With optB88-vdW, we obtain for VHf2S3Se3 (P3m1) (on the lattice of VPt2S3Se3) a density of electronic states g(E) within roughly 0.2 eV on either side of the Fermi level of 0.334 states/eV per atom, a spin polarisation near the Fermi level of 62.94 % and a largest on-site spin moment of 1.277 μ_B.
With PBEsol on HSE06 bands+SOC, we obtain for Ga2AlP3 (P3m1) an electron mobility averaged over all directions at room temperature of 321.9 cm²/(V s), an in-plane (basal) electron mobility at room temperature of 319.9 cm²/(V s), a mobility of electrons parallel to the c axis at room temperature of 325.9 cm²/(V s), a mean mobility of electrons parallel to the strained plane at room temperature of 319.9 cm²/(V s), a 300 K electron mobility, perpendicular to the plane of strain of 325.9 cm²/(V s) and a hole mobility at room temperature averaged over x, y and z of 185.9 cm²/(V s).
Calculations on CdAu2Ag6Zn3 (#12) with PBEsol+D3(BJ) (remark: doubtful: it includes the strain energy of another functional's geometry) yield a ΔE_f of -0.05 eV per atom.
Calculations on α-Al4SiC4 with DD-PBE0 yield a theoretical direct band gap of 2.665 eV. As measured, it has a smallest direct gap of 3.2 eV (hexagonal wurtzite-type Al4SiC4, phase modulated spectroscopic ellipsometry).
With DFT-HSE06, we obtain for ScBiO4 (C2/c) (on the lattice of YBiO4) a theoretical direct band gap of 2.208 eV.
Calculations on MnAu5 (#189) (shear strain of +2.25% between the [0001] and [1-100] directions) with DFT-PBEsol yield a lowest ω_opt(Γ) (< 0 if imaginary) of 52.15 cm^-1.
Calculations on Cr2Pt4NiPd (#139) with DFT-r2SCAN yield a density of electronic states g(E) within roughly 0.4 eV on either side of the Fermi level of 0.983 states/eV per atom, a spin polarisation near the Fermi level of 28.06 %, a maximum phonon frequency at Γ (simulation cell) of 248.6 cm^-1, a largest on-site spin moment of 3.155 μ_B and a formation energy referenced to the P4/mmm phases of CrPt2Ni and CrPt2Pd of 9.097 meV atom⁻¹.
With DFT-PBEsol, we obtain for La6As3P (#8) (+1% strain applied along the [100] axis) an atomic volume of 32.2 Å³ per atom.
Calculations on hexagonal FeGe (-3.6% strain applied along the [1-100] axis) with r²SCAN+rVV10 yield a density of electronic states g(E) within roughly 0.2 eV on either side of the Fermi level of 0.550 states/eV per atom, a spin polarisation near the Fermi level of -0.29 %, a largest on-site spin moment of 2.327 μ_B, a strain energy E_s of 14.01 meV atom⁻¹ and a uniaxial stress (tension positive) of -8.428 GPa. Experiment gives unstrained FeGe (B35-type hexagonal kagome (CoSn type), P6/mmm) an ordered moment of 1.5 μB (single crystal, for Fe, neutron scattering).
Calculations on CaMgTl2BrCl5 (#1) with GAM yield a theoretical band gap of 3.77 eV.
With PET-OMAD-S (machine-learned potential), we obtain for SrCaAgP (#216) a G_H of 26.29 GPa, a Young's modulus (Voigt–Reuss–Hill average) of 66.31 GPa, a stiffness matrix element C11 of 97.34 GPa, a stiffness matrix element C12 of 20.71 GPa, a stiffness matrix element C44 of 20.35 GPa and a Hill-averaged Poisson ratio of 0.261.
Calculations on BeCd2ZnTe4 (R3m) with PBE0+SOC yield a theoretical band gap of 2.22 eV.
Calculations on RbCsPtC2 (#156) with PET-MAD-S 1.6 (machine-learned potential) yield an atomic volume of 27.4 Å³ per atom.
Calculations on Ti3WAu2 (#123) with MACE-MPA-0 (machine-learned potential) yield a G_H of 53.05 GPa, a Young's modulus (Voigt–Reuss–Hill average) of 141.9 GPa, a stiffness matrix element C11 of 207.3 GPa, a stiffness matrix element C12 of 119.2 GPa, a stiffness matrix element C13 of 124.1 GPa and a stiffness matrix element C33 of 165.8 GPa.
With DFT-r2SCAN, we obtain for ScHfRh2 (Fm-3m) an atomic volume of 16.9 Å³ per atom.
Calculations on AgCd2GaS4 (#121) with DFT-r2SCAN yield a m_h* (harmonic average over directions) of 0.549 m₀.
With HSEsol, we obtain for TaInS2 (P-6m2) a density of electronic states g(E) within roughly 0.2 eV on either side of the Fermi level of 0.291 states/eV per atom and a mean Fermi velocity ⟨v_F⟩ of 4.636 10⁵ m/s.
With DFT (LDA), we obtain for La2O3 (#148) a ΔE_f of -3.68 eV per atom. Measurements on La2O3 (A) find a formation enthalpy of -1791.6 kJ/mol, or -3.7137 eV/atom (298 K).
Calculations on Al2Ga2P2BiSb (#25) with vdW-DF3-opt1 yield a ΔE_f of -0.20 eV per atom.
With DFT-HSE06, we obtain for HgIn4As4Se (#160) (remark: doubtful: the gap is so narrow that the bands may be inverted) a m_h* (harmonic average over directions) of 0.070 m₀.
Calculations on W6GeSi2 (P-62m) with DFT-PBEsol yield a ΔE_f of 0.04 eV per atom.
Calculations on KRbAsOF5 (#44) with DFT-r2SCAN yield a relative permittivity ε_r (electronic contribution, averaged over directions) of 2.037 and a n_∞ (orientational average) of 1.427.
Calculations on ZrSnTe (#129) with rSCAN (remark: doubtful: it includes the strain energy of another functional's geometry) yield a ΔE_f of -0.78 eV per atom.
With mTASK, we obtain for Ga (Cmcm) (at 12 GPa) (remark: doubtful) a mean Fermi velocity ⟨v_F⟩ of 17.42 10⁵ m/s.